DFT results

At the HSEsol level, a (1 1 0)-oriented surface of InP (d_slab = 6.3 Å) shows an ionization potential of 5.68 eV. In experiments on it, the ionisation energy is 5.77 eV (single crystal, (110) face, 1x1 surface).

At the DFT (PBEsol) level, a (11-20)-oriented surface of rhombohedral GaAlPSb (R3m, No. 160) (d_slab = 8.3 Å) shows an ionization potential of 5.06 eV.

According to DFT (PBE), a (0 0 1)-oriented surface of monoclinic GeSiO4 (P2_1, No. 4) (d_slab = 21.4 Å) has an ionization potential of 8.07 eV.

According to PBE0, the (110) surface of Si2N2O (Cmc21) (14.1 Å film) has an ionization potential of 8.03 eV.

At the r2SCAN+D3(BJ) level, a 2D sheet of monoclinic Bi3SbTe6 (Cm, No. 8) (number of layers: 2) (remark: doubtful) shows an ionization potential of 5.22 eV.

According to optB88-vdW, a 2D sheet of orthorhombic GeS (Pnma, No. 62) (number of layers: 4) has an ionization potential of 4.93 eV. When GeS (orthorhombic (GeS-type, Pnma)) is measured, the ionisation energy is 5.7 eV (photoemission).

At the DFT (PBE) level, a (1 1 0)-oriented surface of cubic LiAgTe (F-43m, No. 216) (d_slab = 11.5 Å) shows an ionization potential of 4.29 eV.

At the DFT (r2SCAN) level, a 2D sheet of trigonal Sc2Ge2S5 (P-3m1, No. 164) (1 monolayer) shows an ionization potential of 6.18 eV.